trigonal Ba$_{3}$Bi$_{2}$O$_{9}$Te (No. 165)
functional: r2SCAN
volume: 16.5 A^3/atom
experiment: volume = 16.41 Å³/atom (diffraction)

tetragonal arsenic(V) oxide
functional: r2SCAN
volume: 12.3 A^3/atom
experiment: As2O5 (P212121): volume = 12.07 Å³/atom (diffraction)

orthorhombic KCdCl$_{3}$ (potassium cadmium trichloride) (No. 62)
functional: r2SCAN+rVV10
volume: 25.1 A^3/atom

CsVCl3 (P63/mmc)
functional: r2SCAN+U+rVV10
volume: 26.8 A^3/atom
experiment: volume = 26.79 Å³/atom (diffraction)

monoclinic Ag$_{2}$F$_{8}$Mn (No. 12)
functional: r2SCAN+U
volume: 13.1 A^3/atom

Hf2AlN MAX phase (P63/mmc)
functional: r2SCAN
volume: 15.6 A^3/atom

Mg2ZnN2 (C2/m)
functional: r2SCAN
volume: 13.3 A^3/atom

MnV2Se4 (C2/m)
functional: r2SCAN
volume: 20.1 A^3/atom

monoclinic LaO$_{6}$SbSr$_{2}$ (No. 14)
functional: r2SCAN
volume: 15.1 A^3/atom

SrFe3(P2O7)2 (P21/c)
functional: r2SCAN+U
volume: 11.9 A^3/atom

ullmannite-type BiIrTe
functional: r2SCAN
volume: 23.6 A^3/atom

Sb2Se3 (P21/m)
functional: r2SCAN+rVV10
volume: 28.2 A^3/atom
experiment: Sb2Se3 (Pnma): volume = 26.92 Å³/atom (diffraction)

orthorhombic Ba$_{3}$O$_{6}$V (No. 36)
functional: r2SCAN
volume: 19.8 A^3/atom

monoclinic AgS$_{2}$O$_{6}$F$_{2}$ (silver(II) fluorosulfate) (No. 14)
functional: r2SCAN
volume: 15.0 A^3/atom

monoclinic Ba$_{2}$Nb$_{6}$O$_{21}$Te$_{2}$ (No. 12)
functional: r2SCAN
volume: 14.8 A^3/atom
experiment: volume = 14.57 Å³/atom (diffraction)

tetragonal As$_{4}$BeSn$_{2}$Zn (No. 121)
functional: r2SCAN
volume: 23.7 A^3/atom

tetragonal Al$_{2}$MgN$_{4}$Si (No. 121)
functional: r2SCAN
volume: 10.5 A^3/atom

Si7C (P-43m)
functional: r2SCAN
volume: 17.3 A^3/atom

rhombohedral gadolinium chromium borate
functional: r2SCAN+U
volume: 9.8 A^3/atom

monoclinic N$_{3}$Sc$_{2}$Ti$_{2}$ (No. 12)
functional: r2SCAN
volume: 12.0 A^3/atom

rhombohedral InRh$_{3}$Se$_{2}$Sn (No. 166)
functional: r2SCAN
volume: 18.8 A^3/atom

monoclinic ordered ZnTe$_{0.5}$S$_{0.5}$ (No. 8)
functional: r2SCAN
volume: 23.8 A^3/atom

tetragonal AcOCl (actinium oxychloride) (No. 129)
functional: r2SCAN
volume: 21.6 A^3/atom
experiment: volume = 21.31 Å³/atom (diffraction)

α-hafnium nitride bromide
functional: r2SCAN+rVV10
volume: 21.0 A^3/atom
experiment: volume = 21.12 Å³/atom (diffraction)